Calculated properties

Crystal & Symmetry & Case & Theory & Remark & Result & experiment \\
\hline
NbCoMo$_4$ & Cmm2 & in the NbWMo$_4$ lattice & DFT (PBEsol) & without LO-TO splitting & highest optical phonon frequency at Γ 222 cm-1 & - \\
SiBr$_3$ & R-3 & external pressure of 3 GPa & GW (G0W0@HSE06) & - & calculated E$_g$ (direct) 6.674 eV & - \\
rhombohedral KNbO$_3$ & - & - & DFT (PBEsol) & - & direction-averaged optical dielectric constant 5.524; mean long-wavelength refractive index 2.350; Δn (n$_e$ − n$_o$) -0.090 & KNbO3 (Amm2): electronic permittivity 4.69, refractive index 2.33 (at 633 nm); KNbO3 (orthorhombic, Amm2): size of the birefringence 0.1789 (single crystal, at 532 nm) \\
SrNiF$_6$ & R-3m & -4.5% equibiaxial strain in (11-20) & hybrid DFT (HSE06) & - & calculated E$_g$ (direct) 3.811 eV & - \\
Ca$_2$InIO$_6$ & R3 & - & LC-ωPBE & - & K$_0$ 78 GPa & - \\
ScNbO4 & I41/a & - & DFT (r2SCAN) & - & volume per atom 11.0 Å³/atom & - \\
SiGe & P2$_1$ & -3% axial strain in the [100] direction & DFT (PBEsol) & - & calculated E$_g$ (direct) 0.701 eV & - \\
CsC2O2 & C2/m & - & DFT (r2SCAN) & - & static ε$_r$ 5.8 & - \\
Mg$_6$NbV$_2$Pb$_3$ & C2/m & in the Mg$_6$Ti$_2$NbPb$_3$ lattice & r2SCAN+rVV10 & - & near-Fermi-level density of states (DOS, window half-width ≈ 0.4 eV) 0.397 states/eV per atom; spin polarization near the Fermi level 4.83 %; largest local spin magnetic moment μ$_{spin}$ 2.725 μ_B & - \\
Hf3Al2B4 & R32 & +0.8% uniaxial strain along [1-100] & DFT (PBEsol) & without LO-TO splitting & highest optical phonon frequency at Γ 750 cm-1 & - \\
hexagonal BaBr$_2$ & - & +3% strain along [1-100], no Poisson relaxation & PBE0 & - & calculated bandgap energy 5.63 eV & - \\
Ba5Sb2P2 & Cc & - & hybrid DFT (HSE06) & - & calculated bandgap energy 1.21 eV & - \\
GaScIn$_2$N$_4$ & Cm & +1% equibiaxial strain in (100) & hybrid DFT (HSE06) & - & unit cell dimension a 10.48 Å; lattice parameter b 3.227 Å; lattice parameter c 5.581 Å; mass density 7.155 g cm⁻³; mean nearest-neighbor separation 2.205 Å; smallest first-neighbour distance of nitrogen 2.152 Å & - \\
Pb3Zn2Se2Te3 & Cm & - & DFT (PBEsol) & - & volume per atom 31.0 Å³/atom & - \\
HfRuFeGe & F-43m & - & r2SCAN+rVV10 & - & volume per atom 14.0 Å³/atom & - \\
Mg$_2$Zn$_3$O$_5$ & I-4m2 & - & DFT-LDA & - & calculated bandgap energy 1.56 eV & Zn0.6Mg0.4O (alloy, wurtzite, P63mc): optical gap 4.35 eV (film, 298 K, approximate, excitonic absorption edge, barrier layers, optical transmittance) \\
GaAlB$_2$N$_4$ & Amm2 & - & DD-PBE0 & - & calculated bandgap energy 4.73 eV & - \\
BaSrMg2SeS3 & Pmm2 & - & DFT (PBEsol) & - & formation energy per atom -1.74 eV atom⁻¹ & - \\
Ti$_2$RuZn & P4/mmm & - & DFT (PBEsol) & - & formation energy per atom -0.47 eV atom⁻¹ & - \\
BaCaTe$_2$ & P4/mmm & in the SrCaTe$_2$ lattice & r2SCAN0 & - & calculated E$_g$ (direct) 2.953 eV & - \\
ScInNb$_2$S$_8$ & P2 & - & optB88-vdW & - & formation energy per atom -1.19 eV atom⁻¹ & - \\
CoGe$_2$N$_2$S$_2$ & C2/m & external pressure of 2 GPa & PBEsol+SOC & - & near-Fermi-level density of states (DOS, window half-width ≈ 0.2 eV) 0.373 states/eV per atom & - \\
L10 NiFe & - & +0.5% equibiaxial strain in (110) & DFT (r2SCAN) & - & near-Fermi-level density of states (DOS, window half-width ≈ 0.2 eV) 0.626 states/eV per atom; spin polarization near the Fermi level -52.66 %; largest local spin magnetic moment μ$_{spin}$ 2.966 μ_B & unstrained Fe0.5Ni0.5 (alloy, Fm-3m): ordered moment 2.54 μB (single crystal, for Fe, 300 K, disordered, neutron scattering) \\
In$_2$Al$_2$PAs$_3$ & P-4m2 & +2% equibiaxial strain in (110) & DFT (r2SCAN) & - & lowest q = 0 optical phonon frequency ν$_{opt}$ (minus sign if imaginary) 59.16 cm-1 & - \\
In4GaAlN6 & P3m1 & - & SCAN+rVV10 & - & volume per atom 13.9 Å³/atom & - \\
Ag$_2$GeS$_2$Te & Cmc2$_1$ & - & DFT (PBEsol) & - & K$_0$ 57 GPa & - \\
2H-SnS2 & P-3m1 & +2.4% uniaxial strain along [11-20] & HSE06+D3(BJ) & - & calculated E$_g$ (direct) 2.722 eV; E$_{strain}$ 4.805 meV per atom; uniaxial stress (+ tensile, − compressive) 2.902 GPa & unstrained SnS2 (CdI2 type, P-3m1): smallest direct gap 2.88 eV (single crystal, forbidden direct transitions, optical absorption) \\
AlB$_4$N$_4$P & R3m & [11-20]–[1-100] shear strain: +3.6% & DFT (r2SCAN) & - & lowest q = 0 optical phonon frequency ν$_{opt}$ (minus sign if imaginary) 168.3 cm-1 & - \\
Ni$_7$Au & Fm-3m & - & optB88-vdW & - & near-Fermi-level density of states (DOS, window half-width ≈ 0.2 eV) 1.731 states/eV per atom; spin polarization near the Fermi level -80.16 %; largest local spin magnetic moment μ$_{spin}$ 0.661 μ_B & - \\
MnCoNi$_4$ & Pmm2 & external pressure of 20 GPa & DFT (PBEsol) & - & near-Fermi-level density of states (DOS, window half-width ≈ 0.2 eV) 1.355 states/eV per atom; spin polarization near the Fermi level -4.04 %; largest local spin magnetic moment μ$_{spin}$ 1.480 μ_B & - \\
zinc-blende InP & F-43m & -1% biaxial strain in the (110) plane & r2SCAN0 & - & volume per atom 24.9 Å³/atom & unstrained InP (F-43m): volume 25.27 Å³/atom (diffraction) \\
TaVGe & P4/nmm & - & r2SCAN+D3(BJ) & - & volume per atom 14.9 Å³/atom & - \\